With GFN1-xTB (tight binding), we obtain for ordered Ge0.25Si0.75 (#156) (+2.4% (0001) biaxial strain) a computed minimum direct band gap of 0.530 eV. Calculations on wurtzite-stannite Cu2CdSiSe4 (under uniaxial strain of +2% in the [100] direction, other dimensions fixed) with DD-PBE0 yield a computed band gap of 1.23 eV. Calculations on Ti4PdInC2 (#187) (in the Ti4CuInC2 lattice) with DFT-HSE06 yield an electronic DOS in a window of about ±0.2 eV centered on the Fermi energy of 0.523 states/eV per atom. Calculations on LiScPtSn (#216) with TPSS yield a formation energy of -0.92 eV atom⁻¹. Calculations on CsRbPtH2 (R3m) with DFT-r2SCAN yield an average volume per atom of 30.4 Å³/atom. With DFT-PBEsol, we obtain for Ag2CuMg (Pmm2) a Hill-averaged Poisson ratio of 0.381, a polycrystalline longitudinal sound velocity of 4.030 km s⁻¹, a v_t (polycrystal) of 1.770 km s⁻¹ and an elastic-constant Debye temperature T_D of 237.3 K. Experimentally, CoFe (Pm-3m) has a saturation moment per atom of 2.4 μB (nearly complete atomic order). Calculations on B2 CoFe (#221) with HISS yield a total magnetic moment per atom of 2.50 μ_B/atom. Calculations on SrCaSn3O8 (#8) with DFT-PBEsol yield a lowest optical-branch frequency at the BZ center (negative for an imaginary mode) of 111.3 cm-1, a direction-averaged optical dielectric constant of 3.749 and a polarization-averaged long-wavelength refractive index of 1.936. With PET-MAD-S 1.6 (machine-learned potential), we obtain for CaWSe4 (#88) (remark: without LO-TO splitting) a highest optical phonon frequency at Γ of 316 cm-1. Measurements on Y2Ge2O7 (P41212) find a volume of 13.02 Å³/atom (diffraction). With DFT-r2SCAN, we obtain for Y2Ge2O7 (C2/m) an average volume per atom of 14.1 Å³/atom. Calculations on RbIO3 (R3c) with DFT-r2SCAN yield a static k value of 7.5. With DFT-HSE06, we obtain for YPd2Ge2 (#139) (+1% strain applied along the [100] axis) a computed band gap of 0.00 eV.